In4TeSeS2, sheet, -2% uniaxial strain in its plane, at right angles to a shortest lattice vector
functional: DFT-PBE
electron effective mass: 0.21 electron masses

wurtzite AlN (P63mc), -0.8% biaxial strain in the (10-10) plane
functional: DFT-PBEsol
energy relative to the unstrained cell: 1.733 meV/atom
mean in-plane stress, positive in tension: -3.216 GPa

ScGaP2O8 (P-4, no. 81), -1% (001) biaxial strain
functional: DFT-PBEsol
energy relative to the unstrained cell: 0.250 meV/atom
mean in-plane stress, positive in tension: -0.241 GPa

MnCoTe2S2 (Pm, no. 6), +1.2% (001) biaxial strain
functional: PET-OMat-S (machine-learned potential)
energy relative to the unstrained cell: 3.624 meV/atom
mean in-plane stress, positive in tension: 2.614 GPa

LiAs (P4/mmm)
functional: PET-OMAD-S (machine-learned potential)
bulk modulus: 59 GPa

KTiPBr2 (P-6m2, no. 187)
functional: PET-MAD-S 1.6 (machine-learned potential)
formation energy: -1.29 eV per atom

SnPtSe4 (C2/m, no. 12)
functional: r²SCAN+rVV10
density of states at the Fermi level: 0.067 states/eV per atom

zinc blende BeSe, +3% shear, axes [110] and [001]
functional: AM05
calculated band gap: 2.42 eV
lab value: unstrained BeSe (adamantine, F-43m): band gap = 4.3 eV (300 K)

RuCoNi2Al4 (Pmmm, no. 47)
functional: DFT-PBEsol
density of states within about 0.2 eV of the Fermi level: 0.376 states/eV per atom
spin polarisation near the Fermi level: 4.20 %
largest spin moment on one atom: 0.194 μB

Pb2TiMnO6 (P4/mmm, no. 123)
functional: SevenNet-l3i5 (machine-learned potential)
bulk modulus: 155 GPa

ReMoO6 (P4/nmm, no. 129)
functional: rSCAN
remark: doubtful: it includes the strain energy of another functional's geometry
energy relative to the P4212 order: -11.09 meV/atom

FeCoPtNi (Pmmm, no. 47)
functional: revPBE
volume: 12.7 Å³ per atom

NaNiVO4 (Cmcm, no. 63)
functional: PET-OMat-S (machine-learned potential)
volume: 12.1 Å³ per atom

WO3 (Pm-3m), -1.2% uniaxial strain along [111]
functional: DFT-r2SCAN
remark: without LO-TO splitting
highest zone-center phonon: 600 cm⁻¹

TiReS4, sheet
functional: DFT-PBEsol
work function: 5.87 eV

famatinite Cu3SbS4, +1% (001) biaxial strain
functional: PET-OMAD-S (machine-learned potential)
volume: 19.0 Å³ per atom
lab value: unstrained Cu3SbS4 (I-42m): volume = 19.49 Å³/atom (diffraction)

Pb2ZrNbO6 (R3m, no. 160)
functional: DFT-PBEsol
remark: doubtful: it includes the strain energy of another functional's geometry
formation energy: -2.28 eV per atom

Sc3InGa2N6 (C2, no. 5), lattice parameters set to Sc3InAl2N6 values
functional: DFT-PBEsol
hole mass (harmonic mean over directions): 0.533 m_e

TaZrCN (R3m, no. 160)
functional: DFT-PBEsol
density: 10.84 g/cm³
mean distance to the nearest neighbour: 2.221 Å
lattice constant a: 3.179 Å
lattice constant c: 15.66 Å
mean distance from the Zr site to its 6 nearest neighbours: 2.293 Å

YAl3N4 (Cmmm), +3% biaxial strain in the (001) plane
functional: MACE-MPA-0+D3(BJ) (machine-learned potential)
volume: 10.4 Å³ per atom

WRuIr2O8 (Cmmm)
functional: DFT-PBE
remark: without LO-TO splitting
highest zone-center phonon: 755 cm⁻¹

CdZnSSe (P3m1, no. 156)
functional: DFT-PBE
electron effective mass: 0.10 electron masses

Ti4GeSi7 (C2, no. 5), uniaxial strain ∥ [001]: -1.5%
functional: rev-vdW-DF2
density of states within about 0.4 eV of the Fermi level: 0.334 states/eV per atom

Nb3Si (Pm-3m)
functional: PET-MAD-S 1.6 (machine-learned potential)
volume: 16.8 Å³ per atom
lab value: volume = 18.79 Å³/atom (diffraction)

GaAlNBi (Pmm2, no. 25)
functional: rSCAN
volume: 19.5 Å³ per atom

rutile GeO2 (P42/mnm, no. 136), +2.4% (001) biaxial strain
functional: rigid-ion Morse (force field)
energy relative to the unstrained cell: 15.31 meV/atom
mean in-plane stress, positive in tension: 10.20 GPa

ScLuAl2O6 (I-42m)
functional: DFT (LDA)
density: 6.591 g/cm³
mean distance to the nearest neighbour: 1.913 Å
lattice constant a: 5.078 Å
lattice constant c: 7.227 Å
mean distance from the Sc site to its 12 nearest neighbours: 2.558 Å

cubic LaAlO3, +1.5% (001) biaxial strain
functional: PET-OMAD-S (machine-learned potential)
energy relative to the unstrained cell: 5.511 meV/atom
mean in-plane stress, positive in tension: 5.318 GPa

Ti4AlGeC2 (P-6m2, no. 187)
functional: PET-OMat-S (machine-learned potential)
elastic constant C44: 110.3 GPa

Li3SbO4 (I4/mmm, no. 139)
functional: DFT-PBEsol
formation energy: -1.85 eV per atom

NbTi3Si4 (Pmmm, no. 47), under biaxial strain of +1.5% in the (100) plane, other dimensions fixed
functional: DFT-PBE
mean distance to the nearest neighbour: 2.623 Å
shortest distance from Si to its first shell of neighbours: 2.606 Å
longest distance from Si to its first shell of neighbours: 2.971 Å

W2MoCo (Fm-3m, no. 225), uniaxial strain ∥ [111]: +0.8%
functional: SevenNet-0 (machine-learned potential)
volume: 14.9 Å³ per atom